MgTe [Fm-3m, #225], +1.5% biaxial strain in the (001) plane
functional: GGA-PBE
volume per atom: 28.1 A^3/atom
experiment: unstrained MgTe (P63mc): volume 32.42 Å³/atom (diffraction)

α-LiAlO2 [R-3m, #166], +2% biaxial strain in the (0001) plane, other dimensions held
functional: GGA-PBE
lowest zone-centre optic mode frequency (negative when imaginary): 211.0 1/cm

Ta2Si4C3Ge3 [P3m1, #156]
functional: optB88-vdW
calculated VBM–CBM gap: 0.00 eV

Ti3GeO8 [P3m1, #156]
functional: rigid-ion Morse (force field)
volume per atom: 22.6 A^3/atom

In4PAsSb2 [R3m], -1% biaxial strain in the (0001) plane
functional: SevenNet-0 (machine-learned potential)
volume per atom: 31.9 A^3/atom

MgCdHg3ZnTe6 [P1], +2.4% uniaxial strain along [010]
functional: LDA
remark: doubtful: the gap is so narrow that the bands may be crossed or inverted
calculated direct band gap: 0.088 eV

TiRuO3 [R3c, #161]
functional: rSCAN
remark: doubtful: it includes the strain energy of another functional's geometry
formation energy: -2.28 eV atom⁻¹

NbZr2O6 [P-3m1, #164], +2.4% biaxial strain in the (0001) plane
functional: GGA-PBEsol
remark: doubtful: the average over energy may be far from the value at the Fermi level itself, and can even change the other way
DOS near E_F (about ±0.2 eV): 0.653 states/eV per atom

Nb4AsP3 [C2], +2.4% uniaxial strain along [010]
functional: PET-OMat-S (machine-learned potential)
volume per atom: 16.8 A^3/atom

TiPdZn2 [Fm-3m, #225], +1.6% uniaxial strain along [110]
functional: GGA-PBEsol
calculated VBM–CBM gap: 0.00 eV

GeSc2Te4, sheet
functional: PW91
remark: doubtful
vacuum work function: 5.00 eV

RuCo [Pm-3m, #221]
functional: PET-OMat-S (machine-learned potential)
volume per atom: 12.5 A^3/atom

RuCo2NiSi8 [C2/m], +0.5% biaxial strain in the (010) plane
functional: GFN1-xTB (tight binding)
strain energy: 0.375 meV per atom
average in-plane stress (tensile positive): 0.738 GPa

KLiCu2Br6 [I-4m2], at 1.5 GPa
functional: r²SCAN
volume per atom: 25.5 A^3/atom

RuNi [R-3m, #166], +1.6% biaxial strain in the (0001) plane
functional: PET-OMat-S (machine-learned potential)
strain energy: 9.685 meV per atom
average in-plane stress (tensile positive): 7.522 GPa

ordered In0.2Ga0.8As [R3m, #160], at 2 GPa
functional: PET-OMat-S (machine-learned potential)
volume per atom: 24.2 A^3/atom